DFT-PBEsol predicts that In7P2As2Sb3 [R3m] (-1.2% uniaxial strain parallel to [0001]) has a total energy per atom referenced to zero strain of 1.080 meV atom⁻¹ and a uniaxial stress (tension positive) of -0.961 GPa.
DFT-PBEsol predicts that Ti2Ba3S6 [I4/mmm] ((001)-plane biaxial strain: +1%, cell clamped out of plane) has a nearest-neighbor distance averaged over all atoms of 2.567 Å, a min. Ba–1NN distance of 3.124 Å and a largest Ba–ligand distance in the first coordination shell of 3.813 Å.
rVV10 gives CuAgAl2C2O2Cl8 [P1] (remark: without LO-TO splitting) a highest-frequency Γ mode without LO–TO splitting of 2110 cm^-1.
DFT-PBEsol gives ZnCdSeTe [Cc] a lowest Γ-point phonon frequency excluding acoustic modes (imaginary reported as negative) of 44.45 cm^-1.
DFT (r2SCAN) gives RhAuO2 [R-3m] a crystallographic density Dx of 10.81 g cm⁻³, a nearest-neighbor distance averaged over all atoms of 2.053 Å, a cell parameter a of 3.100 Å, a lattice parameter c of 18.38 Å and a ⟨dNN⟩ (Rh site, 6-fold coordination) of 2.049 Å.
PET-OMat-S (machine-learned potential) gives SiWCN [P3m1] (remark: without LO-TO splitting) a highest-frequency Γ mode without LO–TO splitting of 897 cm^-1.
DFT (r2SCAN) predicts that Sc3CuO6 [P-1] (+3% biaxial strain in the (010) plane) has a cell volume per atom of 11.3 A^3/atom.
DFT-PBEsol predicts that CaGeTe2 [P4/mmm] has a θD from the mean sound velocity of 248.7 K.
r²SCAN+SOC gives Al3Nb4 [P6/mmm] a cell volume per atom of 16.8 A^3/atom.
r²SCAN+D3(BJ) predicts that Y5N4 [R-3m] has a calculated band gap Eg of 0.00 eV.
PET-OMat-S (machine-learned potential) predicts that SnGe2N4 [Imma] ((010)-plane biaxial strain: +1.5%) has a total energy per atom referenced to zero strain of 7.005 meV atom⁻¹ and a half-trace of the in-plane stress tensor (compression negative) of 6.431 GPa.
PBEsol+SOC gives NiNa2Br5 [I4mm] a net magnetization of 0.12 μB/atom.
DFT-PBEsol gives HfSnO4 [Pmn21] a cell volume per atom of 10.2 A^3/atom.
DFT (r2SCAN) predicts that NiRhTi2 [P4/mmm] has a lowest Γ-point phonon frequency excluding acoustic modes (imaginary reported as negative) of 64.72 cm^-1.
GAM gives PbSiGe2 [Pmm2] a B0 of 44 GPa.
r²SCAN+D3(BJ) gives Ag4OSe [P4mm] (remark: doubtful: it relaxed to a cell whose proportions differ from the given one's by over 8%; without LO-TO splitting) a highest-frequency Γ mode without LO–TO splitting of 408 cm^-1.
DFT-PBEsol gives Ga2ZnAgLa [I-4m2] an electronic density of states near the Fermi level (within about 0.2 eV) of 0.383 states/eV per atom, a G_VRH of 43.50 GPa, a Hill-averaged Young's modulus of 111.6 GPa, a C11 of 144.2 GPa, a C12 of 41.19 GPa and a C13 of 68.09 GPa.
GW (G0W0@r²SCAN) gives MgCd3Se3Te [P3m1] a calculated direct gap Eg,dir of 1.376 eV.
HISS predicts that CaSr2 [R-3m] has an electronic density of states near the Fermi level (within about 0.2 eV) of 1.024 states/eV per atom and a mean Fermi speed of 4.178 10⁵ m/s.
rev-vdW-DF2 predicts that Si4As7N [R3] (remark: doubtful: it includes the strain energy of another functional's geometry) has a heat of formation of 0.11 eV per atom.
DFT-PBEsol gives BiSc2NaO6 [R3] an electron effective mass m* of 0.66 m_0.
PET-OMAD-S (machine-learned potential) gives GaIn3AsPSb2 [Cm] ((001)-plane biaxial strain: -1%) a cell volume per atom of 28.7 A^3/atom.
AM05 gives anatase TiO2 [I41/amd] (+4.5% shear strain between [100] and [001]) a calculated band gap Eg of 2.06 eV. Measurements on unstrained TiO2 (anatase, I41/amd) find a band gap of 3.2 eV.
DFT-PBEsol predicts that Zn4ScCa [Pmmm] ((001)-plane biaxial strain: +2%) has a cell volume per atom of 18.8 A^3/atom.
MACE-MPA-0 (machine-learned potential) gives Hg2Cd3Se4Te [Cm] a cell volume per atom of 31.8 A^3/atom.
MACE-MPA-0 (machine-learned potential) predicts that TaVN2 [Pmm2] has a B0 of 314 GPa.
MS1 gives Y2CS [R3m] (remark: doubtful) an orientationally averaged effective hole mass (harmonic average) of 0.473 m_0.
r²SCAN+D3(BJ) predicts that SiTe2 [Ibam] ((001)-plane biaxial strain: +1.5%) has a lowest Γ-point phonon frequency excluding acoustic modes (imaginary reported as negative) of 40.01 cm^-1.
DFT (r2SCAN) gives YAlSi [P4/nmm] a crystallographic density Dx of 4.086 g cm⁻³, a nearest-neighbor distance averaged over all atoms of 2.756 Å, a cell parameter a of 4.028 Å, a lattice parameter c of 7.213 Å and a ⟨dNN⟩ (Y site, 9-fold coordination) of 3.061 Å.
DFT (r2SCAN) predicts that PbGeO4 [I-4m2] has a heat of formation of -1.20 eV per atom.
r²SCAN+D3(BJ) predicts that PbLu2I2 [R-3m] ((0001)-plane biaxial strain: -0.75%) (remark: without LO-TO splitting) has a highest-frequency Γ mode without LO–TO splitting of 143 cm^-1.
DFT-PBEsol predicts that GaAlCu6 [P-6m2] (remark: without LO-TO splitting) has a highest-frequency Γ mode without LO–TO splitting of 304 cm^-1.